DFT results

formula & symmetry & method & bulk modulus [GPa] & observed \\
\hline
Ag2ZnSiS4 & Pc & r2SCAN & 67 & - \\
Ga$_{2}$InAs$_{3}$ & I$\bar{4}$m2 & r2SCAN+rVV10 & 69 & - \\
LiY2AlB8 & Amm2 & r2SCAN & 171 & - \\
Sc6IrO12 & R-3 & r2SCAN & 178 & - \\
Mo$_{2}$LiO$_{6}$ & R3 & r2SCAN+rVV10 & 114 & - \\
Fe2VSi & Fm-3m & r2SCAN & 209 & - \\
delta-Al$_{3}$FeSi$_{2}$ & Pbcn & r2SCAN & 126 & - \\
BiAg$_{4}$Li$_{8}$Sb$_{3}$ & P$\bar{4}$3m & r2SCAN+rVV10 & 51 & - \\
Re$_{3}$Ti$_{4}$ & I4/mmm & PBEsol & 198 & - \\
CoBe$_{3}$S$_{4}$ & I$\bar{4}$2m & r2SCAN & 91 & - \\
Al$_{8}$Fe$_{17}$Ta$_{7}$ & Fm$\bar{3}$m & r2SCAN & 233 & - \\
Cs4CdZnSn2 & P42/m & r2SCAN+rVV10 & 12 & - \\
Ba3RuH6O & P4/mbm & r2SCAN & 58 & - \\
GaZnON & R3m & r2SCAN & 173 & - \\
R-phase bismuth iron oxide & - & r2SCAN+U+rVV10 & 124 & bulk modulus = 100 GPa (powder, synchrotron XRD in a diamond anvil cell at room temperature) \\
ZnSn2Cl6 & P-1 & r2SCAN & 14 & - \\
AlGaRu & I4mm & r2SCAN & 185 & - \\
hafnium zirconate & Pmma & r2SCAN & 190 & - \\
Cd$_{3}$Pd$_{2}$La & P6/mmm & PBEsol & 95 & - \\
Ir$_{3}$Y$_{2}$Ge$_{5}$ & P4mm & r2SCAN & 141 & - \\
BaTeF$_{6}$ & P2$_{1}$2$_{1}$2$_{1}$ & r2SCAN+rVV10 & 46 & - \\
triclinic IrTe2 & P-1 & r2SCAN+rVV10 & 62 & IrTe2 (P-3m1): bulk modulus = 126 GPa \\
V$_{2}$Nb$_{3}$Al$_{10}$Li$_{5}$N$_{20}$ & P2$_{1}$ & r2SCAN & 142 & - \\
Al$_{2}$CdSiP$_{4}$ & I$\bar{4}$2m & r2SCAN+rVV10 & 89 & - \\
Al$_{2}$ZnSi$_{4}$P$_{2}$S & R3m & r2SCAN & 88 & - \\
CaScC & R3m & r2SCAN & 44 & - \\
cubic double perovskite strontium aluminum tantalate & - & r2SCAN & 188 & - \\
V$_{3}$Ta$_{3}$C & Fd$\bar{3}$m & r2SCAN & 230 & - \\
ReGe$_{2}$ & C2/m & r2SCAN & 172 & - \\
Li2Ba3Zr(PO4)4 & P3 & r2SCAN & 52 & - \\
SnGa$_{2}$Tc & P2$_{1}$/c & r2SCAN+rVV10 & 116 & - \\
TiThMgBaO$_{6}$ & Pc & r2SCAN & 144 & - \\